1. Hf2V intermetallic (space group No. 164), (0001) in-plane biaxial strain of +1%: PW91 D(E) averaged from about 0.2 eV below to about 0.2 eV above EF 1.030 states/eV per atom
2. titanium sulfide TiS (space group No. 194), (0001) in-plane biaxial strain of +2.25%: DFT-PBEsol minimum optical phonon frequency ω_min at the Γ point (imaginary modes negative) 248.3 cm-1
3. Fe (space group No. 139): EAM (force field) (remark: doubtful) V/N 12 Å3/atom [expt.: Fe (Im-3m): volume = 11.76 Å³/atom (298 K, diffraction)]
4. cadmium chromium aluminum oxide CdCr2Al2O7 (space group No. 15): PBE+U a 13.05 Å, cell length b 9.849 Å, unit cell dimension c 5.262 Å, cell angle beta (conventional cell) 109.5 °
5. lithium gallium oxide LiGaO2 (space group No. 74): MACE-MPA-0 (machine-learned potential) ΔHf -2.0 eV per atom
6. PbSbAsO6 (space group No. 149), (0001) in-plane biaxial strain of +2%: DFT (LDA) computed smallest direct gap 1.970 eV
7. thorium carbide ThC (space group No. 225), fixed ThN cell: DFT-PBEsol (remark: without LO-TO splitting) maximum zone-center phonon frequency (no LO-TO splitting) 319 cm-1
8. ZrTa2Ge2Si4 (space group No. 5): DFT-PBEsol computed electronic band gap 0.0 eV
9. scandium barium copper oxide ScBa2Cu3O7 (space group No. 47), pressure: 4 GPa: DFT-PBEsol V/N 12 Å3/atom
10. Ta2CN (space group P-6m2), +2.4% uniaxial strain along [0001]: DFT-PBE V/N 11 Å3/atom
11. rock-salt SiC: revTPSS D(E) averaged from about 0.2 eV below to about 0.2 eV above EF 0.124 states/eV per atom, energy relative to zinc blende 628.9 meV per atom
12. silver selenide Ag2Se (space group No. 139), (001) in-plane biaxial strain of +0.5%: PET-OMat-S (machine-learned potential) V/N 22 Å3/atom [expt.: unstrained Ag2Se (P212121): volume = 19.86 Å³/atom (290 K, diffraction)]
13. cubic BAs (space group F-43m): revPBE (remark: doubtful: it includes the strain energy of another functional's geometry) ΔHf 0.0 eV per atom
14. Sn3GeSSe7, two-dimensional structure, biaxial in-plane strain ε = +2%: DFT-PBEsol direction-averaged hole mass mh (harmonic mean) 0.354 m_e, elastic strain energy 7.772 meV per atom, avg. in-plane σ2D (tension > 0) 1.573 N/m
15. rock-salt CdO, uniaxially strained by +0.8% along [110]: DFT-PBEsol (remark: without LO-TO splitting) maximum zone-center phonon frequency (no LO-TO splitting) 258 cm-1 [expt.: unstrained CdO (rocksalt, Fm-3m): highest zone-centre phonon = 262 cm⁻¹ (infrared measurements)]
16. FeBr2, sheet: revPBE D(E) averaged from about 0.2 eV below to about 0.2 eV above EF 0.817 states/eV per atom, degree of spin polarisation around EF -100 %, largest local spin magnetic moment μ_spin 3.488 Bohr magnetons
17. PdAg2 (space group Immm), at 9 GPa: PET-OMAD-S (machine-learned potential) V/N 15 Å3/atom
18. Ca6SnGeO2 (space group No. 123), (001) in-plane biaxial strain of +1.2%: DFT-HSE06 computed smallest direct gap 0.297 eV
19. CrOCl, two-dimensional structure, biaxial in-plane strain ε = +2.4%: revPBE E_vac − E_CBM 4.8 eV
20. SnGeSb4Te8, sheet, +4% biaxial strain in its plane: DFT-PBEsol elastic strain energy 21.20 meV per atom, avg. in-plane σ2D (tension > 0) 3.674 N/m
21. InGaSb2 (space group P3m1): DFT-PBEsol a 4.456 Å, unit cell dimension c 14.70 Å, mass density 5.625 g/cm³, nearest-neighbor distance averaged over all atoms 2.713 Å, shortest Ga–X distance (X in the first shell) 2.662 Å, maximum first-shell Ga–neighbour separation r_max 2.700 Å
22. barium lead zirconium oxide BaPbZr2O6 (space group No. 25), uniaxially strained by +1.5% along [001]: DFT (LDA) electron effective mass m* 0.65 m_e
23. Cu (space group No. 225): DFT-PBEsol a 3.576 Å, mass density 9.233 g/cm³, nearest-neighbor distance averaged over all atoms 2.528 Å [expt.: a = 3.615 Å (fcc, precise measurement), density = 8.93 g/cm³ (fcc)]
24. KBiHf2O6 (space group Amm2), +0.75% biaxial strain in the (100) plane: DFT-PBEsol maximum first-shell Hf–neighbour separation r_max 2.161 Å, strain perpendicular to the (100) plane -0.424 %
25. scandium aluminum fluoride ScAl2F9 (space group No. 123): PET-MAD-S 1.6+D3(BJ) (machine-learned potential) V/N 13 Å3/atom
26. InGaNAs (space group No. 160), biaxially strained by -3% in the (0001) plane, cell otherwise fixed: DFT-PBE nearest-neighbor distance averaged over all atoms 2.124 Å, shortest As–X distance (X in the first shell) 2.370 Å, maximum first-shell As–neighbour separation r_max 2.630 Å
27. TaNbAsP (space group No. 44), biaxially strained by -3.6% in the (010) plane, cell otherwise fixed: SCAN D(E) averaged from about 0.2 eV below to about 0.2 eV above EF 0.141 states/eV per atom, elastic strain energy 61.24 meV per atom, mean biaxial stress (tension positive) -17.84 GPa
28. magnesium zinc oxide Mg7ZnO8 (space group No. 10), (010) in-plane biaxial strain of +3%: DFT-PBE elastic strain energy 17.67 meV per atom, mean biaxial stress (tension positive) 9.632 GPa
29. cubic CsGeI3 (space group No. 221): DFT (LDA) computed electronic band gap 0.5 eV [expt.: CsGeI3 (phase not stated): band gap = 1.6 eV (298 K, direct, p-type, approximate)]
30. SnGeSi4O12 (space group C2), -1.6% biaxial strain in the (001) plane: DFT-PBEsol V/N 13 Å3/atom
31. Co2Ni5Al7 intermetallic (space group No. 10), (010) in-plane biaxial strain of +2.4%: DFT (LDA) a 6.494 Å, cell length b 2.733 Å, unit cell dimension c 9.217 Å, mass density 6.157 g/cm³, nearest-neighbor distance averaged over all atoms 2.459 Å, shortest Al–X distance (X in the first shell) 2.445 Å
32. Ir3Pd intermetallic (space group No. 221): DFT-r2SCAN D(E) averaged from about 0.2 eV below to about 0.2 eV above EF 1.573 states/eV per atom, mean magnitude of the group velocity on the Fermi surface 3.735 10⁵ m/s, Voigt–Reuss–Hill shear modulus 149.7 GPa, Young's modulus (Voigt–Reuss–Hill average) 389.4 GPa, elastic constant C11 480.0 GPa, elastic constant C12 247.4 GPa